Calculations on the (0001) HfTiCr$_2$Ge$_2$ surface in No. 189 with DFT-r2SCAN yield a surface energy of 1.97 J/m2.
With DFT-r2SCAN, we obtain for Sr2Os2O7 in Fd-3m a calculated band gap of 0.14 eV.
With r²SCAN with the coupling to phonons, we obtain for Ti$_4$GeN$_3$ in No. 194 a Sommerfeld coefficient γ in r2SCAN of 12.43 mJ/(mol K²).
With DFT-r2SCAN, we obtain for Cr2ReO6 in P42/mnm (remark: the magnetic order is undecided) a largest atomic moment of 2.36 μB, a magnetisation of 0.00 T and a lead of parallel spins over the best other order of -1 meV per magnetic atom. In experiments on it, the ordered moment is 1.63 μB (for Cr, 2 K, neutron powder diffraction).
Calculations on Ba$_2$MoN$_2$ in No. 176 with DFT-r2SCAN yield a volume of 23.2 Å³/atom.
With DFT-r2SCAN, we obtain for Er$_2$Mn$_3$Si in No. 166 (remark: 4f moments left out) a net magnetic moment of 0.00 μB/atom.
Calculations on MoMnC in No. 33 with DFT-r2SCAN yield a shear modulus of 107 GPa and a Young's modulus of 270 GPa.
With DFT-r2SCAN, we obtain for Zn$_3$ZrO$_5$ in No. 63 a net magnetic moment of 0.00 μB/atom.
With DFT-r2SCAN, we obtain for Cs$_4$NaPbNS$_3$ in No. 1 a calculated band gap of 1.39 eV.
With r²SCAN+rVV10, we obtain for NbTeF$_2$ in No. 2 a density of 5.88 g/cm³, an energy above competing phases of 43 meV/atom and a cohesive energy of 4.97 eV/atom.
With r²SCAN+U, we obtain for BaFe$_2$TiO$_6$ in No. 160 a density of 5.43 g/cm³ and an energy above competing phases of 30 meV/atom.
With DFT-r2SCAN, we obtain for ZrTi2Si in P42/n a formation energy of -0.54 eV/atom.
With DFT-r2SCAN, we obtain for Tl$_2$Ca$_2$O$_5$ in No. 63 a density of 7.50 g/cm³ and a cohesive energy of 4.37 eV/atom.
With DFT-r2SCAN, we obtain for CaMgFeTe$_3$ in No. 11 a density of 4.49 g/cm³, an energy above competing phases of 58 meV/atom, a cohesive energy of 3.53 eV/atom and a states at Fermi level of 0.11 per eV per atom.
With DFT-r2SCAN, we obtain for Mg$_2$CrAu in No. 11 a formation energy of -0.33 eV/atom.
With DFT-r2SCAN, we obtain for HfZrPt$_6$ in No. 166 a net magnetic moment of 0.00 μB/atom.
Calculations on Sr$_2$Cu$_2$IrO$_5$ in No. 65 with DFT-r2SCAN yield a density of 7.00 g/cm³, an energy above competing phases of 120 meV/atom, a cohesive energy of 4.86 eV/atom and a states at Fermi level of 0.26 per eV per atom.
Calculations on Yb$_3$Zn$_3$Bi$_4$ in No. 220 with DFT-r2SCAN yield a volume of 25.8 Å³/atom.
Calculations on the (30-4) LiInAlSi$_2$N$_5$ surface in No. 4 with DFT-r2SCAN (remark: may be polar) yield a surface energy of 2.03 J/m2.
With r²SCAN+U, we obtain for CuNiO2 in C2/m a density of 6.65 g/cm³.
Calculations on BaPoO$_3$ in No. 161 with DFT-r2SCAN yield a shear modulus of 23 GPa and a Young's modulus of 62 GPa.
Calculations on NaEuNb$_2$O$_6$ in No. 225 with DFT-r2SCAN (remark: the magnetic order is undecided) yield a largest atomic moment of 6.77 μB, a magnetisation of 0.63 T, a size of the spin polarisation at Fermi level of 19 % and a lead of parallel spins over the best other order of 1 meV per magnetic atom.
Calculations on CsK2LiGe2Si2 in Pnma with DFT-r2SCAN yield a density of 2.79 g/cm³, an energy above competing phases of 4 meV/atom and a cohesive energy of 2.89 eV/atom.
Calculations on TbZrVO$_6$ in No. 129 with DFT-r2SCAN yield a density of 5.66 g/cm³ and an energy above competing phases of 239 meV/atom.